Calculated properties

PET-OMAD-S (machine-learned potential) run on orthorhombic Sc3As2Se in #71 (remark: without LO-TO splitting) finished: ω_max(Γ) = 261 cm-1
HSE06 run on GaAlAsSb in R3m, +1.5% shear strain between [11-20] and [0001] finished: calculated band-gap energy = 0.47 eV
PBEsol run on Zr2AgAl in Cmmm finished: N(E) within ~0.4 eV of E_F = 0.740 states/eV per atom
PBEsol run on rhombohedral AlCrH6 in #148 finished: net spin moment = 0.38 Bohr magnetons per atom
PBEsol run on fluorite-type PtAl2 in Fm-3m, -1.2% uniaxial strain along [001] (remark: without LO-TO splitting) finished: ω_max(Γ) = 309 cm-1
rMGGAC run on tetragonal CdPb6Se7 in #139, (110) biaxial strain, ε = +1% finished: calculated minimum vertical band gap = 1.042 eV
MACE-MPA-0 (machine-learned potential) run on tetragonal PtLaAsO in #129 finished: incompressibility = 87 GPa
PET-OMat-S (machine-learned potential) run on MoRu4Co in R3, -0.8% biaxial strain in the (0001) plane finished: wavenumber of the lowest-lying optical phonon at the Brillouin zone centre (negative if imaginary) = 143.7 cm-1
HSE06 run on monoclinic HgAu2SiS2Se2 in #5, lattice fixed to that of Ag2HgSiS2Se2 finished: calculated band-gap energy = 2.08 eV
r²SCAN run on rhombohedral AlIn2Sc2N5 in #166 finished: mean atomic volume = 11.3 Å³ per atom
r²SCAN run on GaAl2N2As in P21 finished: polycrystalline transverse sound velocity = 4.260 km/s, θ_D from elastic constants = 587.9 K
r²SCAN run on orthorhombic In3NPAs in #44 finished: isotropic shear modulus μ (Hill approximation) = 34.23 GPa, Young's modulus (Voigt–Reuss–Hill average) = 89.85 GPa, ν (Hill average) = 0.312, H_V (empirical estimate) = 5.169 GPa, longitudinal sound speed in the polycrystalline material = 4.707 km/s, polycrystalline transverse sound velocity = 2.459 km/s
r²SCAN run on trigonal Al2InP2As in #156, (10-10) biaxial strain, ε = +1.5% finished: c lattice constant = 10.04 Å, density = 3.618 g/cm^3, mean distance to the closest neighbouring atom = 2.445 Å, shortest As–neighbor distance in the first coordination shell = 2.462 Å, longest As–neighbour distance in the first coordination sphere = 2.567 Å, ε_zz (z normal to the (10-10) plane) = -0.981 %
PBEsol run on orthorhombic Mn3TiBa2As4O2 in #69 (remark: not the ground state) finished: mean atomic volume = 18.0 Å³ per atom
PBEsol run on monoclinic Lu4Te3S3 in #6 (remark: doubtful) finished: static dielectric constant κ = 18.3
optB86b-vdW run on rhombohedral Sn2VS3Se3 in #146, (0001) biaxial strain, ε = +1.2% finished: calculated band-gap energy = 0.00 eV
r2SCAN+D3(BJ)+SOC run on trigonal Mo3NbS2Se6 in #156 finished: calculated band-gap energy = 0.00 eV
rev-vdW-DF2 run on GeSiC3 in R-3m finished: E_form = 0.47 eV per atom
r²SCAN run on orthorhombic InGa3P3Sb in #38 finished: calculated minimum vertical band gap = 0.704 eV
LDA run on CsCl-type RuSi in Pm-3m finished: N(E) within ~0.4 eV of E_F = 0.165 states/eV per atom
r²SCAN run on monoclinic Zn3BeSe4 in #6 finished: shortest Zn–neighbor distance in the first coordination shell = 2.418 Å, longest Zn–neighbour distance in the first coordination sphere = 2.483 Å
PBEsol run on tetragonal AlW2 in #140 finished: ρλ figure of merit for basal-plane transport = 22.35 10⁻¹⁶ Ω m², (ρλ)_c = 8.555 10⁻¹⁶ Ω m², ν (Hill average) = 0.301, longitudinal sound speed in the polycrystalline material = 5.216 km/s, polycrystalline transverse sound velocity = 2.783 km/s, θ_D from elastic constants = 374.3 K
HSE06 run on cubic OsNbSb in #216 finished: calculated minimum vertical band gap = 2.297 eV, directionally averaged hole effective mass (harmonic mean) = 0.488 m_0
PBEsol run on tetragonal Ni2CaBaSi2 in #99 finished: elastic constant C33 = 21.23 GPa, elastic constant C44 = 20.86 GPa, ħω_p (directional average) = 3.980 eV, Drude plasma frequency for light polarized in the basal plane = 4.445 eV, ħω_p,c = 2.830 eV, mean ρ_0 × λ over crystal directions = 14.70 10⁻¹⁶ Ω m²
r²SCAN run on monoclinic K2TeSOF4 in #8 finished: mean atomic volume = 20.2 Å³ per atom
r²SCAN run on tetragonal GaAlSe5 in #82, under 1.5 GPa pressure (remark: without LO-TO splitting) finished: ω_max(Γ) = 389 cm-1
BEEF-vdW run on BaZn2AgGe in I4mm finished: N(E) within ~0.2 eV of E_F = 0.404 states/eV per atom
r2SCAN+SOC run on monoclinic Pd4HfLu3 in #8, +1.6% strain applied along the [001] axis finished: N(E) within ~0.2 eV of E_F = 0.559 states/eV per atom
DD-r2SCANH run on alpha-nitrogen (N), under 3 GPa pressure finished: calculated minimum vertical band gap = 13.45 eV; vs lab value: N2 (Pa-3): optical gap 8.5 eV (film, 6 K, VUV absorption)
HSE06 run on cubic GaIrHfMg in #216 finished: a-axis lattice constant = 4.505 Å, c lattice constant = 6.372 Å, density = 11.93 g/cm^3, mean distance to the closest neighbouring atom = 2.759 Å, mean Ga–neighbor distance (8 nearest neighbors) = 2.759 Å
PET-MAD-S 1.6 (machine-learned potential) run on Al4N3P in Cm finished: polycrystalline transverse sound velocity = 5.495 km/s, θ_D from elastic constants = 782.0 K
r²SCAN run on CdPb3S3Se in Pmmm finished: mean atomic volume = 25.8 Å³ per atom